Computed values

The Ru_Mg defect in wolframite-type MgMoO4 (1-in-4 replacement) was studied in OFR2 (remark: doubtful: it includes the strain energy of another functional's geometry), where its substitution energy equals 4.99 eV. Within r2SCAN+rVV10, the (0001) surface of Sr3CoC3N3 (P63/m) (8.0 Å film) is found to have an electron affinity of 1.75 eV. Within HSE, Re substituting for Si in FeSi-type RuSi (P213) (1 in 16) is found to have a theoretical gap between filled and empty levels of 0.000 eV. Within MS1, the Hf_Ta^{0} defect in C5Hf3Ta2 (C2/m, #12) (30-atom cell, chemical potentials of the pure elements) (remark: doubtful: it includes the strain energy of another functional's geometry) is found to have a formation energy of -0.86 eV. Within r²SCAN, S3Sr2Y (P-3m1, #164) is found to have a density of states within about 0.2 eV of the Fermi level of 0.249 states/eV per atom. Within r²SCAN, the (010) surface of Mg2Cd2S3Se (Cm) (6.2 Å film) is found to have a surface energy of 0.52 J/m². Within PBE0-1/3, Cd substituting for Ga (4-fold site) in Ca2Ga2O5 (Ima2) (12.5% Cd) (remark: doubtful: the run may have ended in a false, metastable or unconverged electronic or spin state) is found to have a theoretical widest gap near the Fermi level of 3.935 eV and a theoretical gap between filled and empty levels of 0.000 eV. Within LDA, the S_Te defect (site 1 of 2) in SnTe2 (P63mc, #186) (1-in-16 replacement) is found to have a density of states within about 0.4 eV of the Fermi level of 0.530 states/eV per atom. CuFe3Ni2 (C2, #5) was studied in rVV10, where its net magnetic moment equals 1.44 μB per atom. The Al_B defect in BLa2Pd6 (R-3m, #166) (1-in-4 replacement) was studied in WC, where its density of states within about 0.4 eV of the Fermi level equals 0.340 states/eV per atom. N4NbTiZr2(11-20) (P-6m2, #187) (7.6 Å slab) was studied in r2SCAN+rVV10, where its work function equals 3.95 eV. TaNb3Ru6 (Amm2) was studied in MACE-MPA-0 (machine-learned potential), where its volume equals 15.9 Å³ per atom. CoNi2Pd(110) (P4/mmm, #123) (9.1 Å slab) was studied in r²SCAN, where its work function equals 4.76 eV. GeSc2 (P4/nmm, #129) was studied in r2SCAN+rVV10, where its volume equals 20.4 Å³ per atom. In experiments on NiPtSi (P-62m), the band gap is 0 eV (metallic, no gap). Within HSE, NiPtSi (P4/nmm, #129) is found to have a theoretical band gap of 0.00 eV. LaPd4Sn2(101) (I4/mcm, #140) (14.6 Å slab) was studied in HSE, where its work function equals 4.03 eV. Within MACE-MPA-0 (machine-learned potential), Co2P2Zr(100) (I4/mmm, #139) (7.3 Å slab) is found to have a surface energy of 1.61 J/m². HfPbS4Tl2 (C2/c, #15) was studied in GGA-PBEsol, where its theoretical widest gap near the Fermi level equals 0.650 eV and its theoretical gap between filled and empty levels equals 0.650 eV. As3Nb5P5Ta3 (P1, #1) was studied in SG4, where its density of states within about 0.4 eV of the Fermi level equals 0.230 states/eV per atom. Within r²SCAN, the Li_Be defect in Be2F8NaRb3 (P-3m1, #164) (x_Li = 25%) is found to have a lattice constant a of 5.757 Å, a lattice constant c of 7.534 Å, a mean distance from the doped site to its 4 nearest neighbours of 1.812 Å and a change in volume per atom of 1.935 %. Within r²SCAN, the Ir_Pt defect (site 1 of 3) in Al3Pt4SnY2 (C222, #21) (1-in-12 replacement) is found to have a density of states within about 0.4 eV of the Fermi level of 0.414 states/eV per atom. Mo4RhV5(101) (P4/mmm, #123) (8.9 Å slab) was studied in GGA-PBEsol, where its work function equals 3.78 eV. The B_C defect (site 2 of 4) in C7Nb2W5 (P-6m2, #187) (x_B = 14.3%) was studied in LDA, where its density of states within about 0.4 eV of the Fermi level equals 0.422 states/eV per atom. Within CAM-B3LYP, the Se_Te defect in MoS7TeW3 (P3m1, #156) (1-in-4 replacement) (remark: doubtful: the step to a band edge, which was taken from another method's bands, may not hold here) is found to have a theoretical widest gap near the Fermi level of 3.748 eV and a theoretical gap between filled and empty levels of 3.748 eV.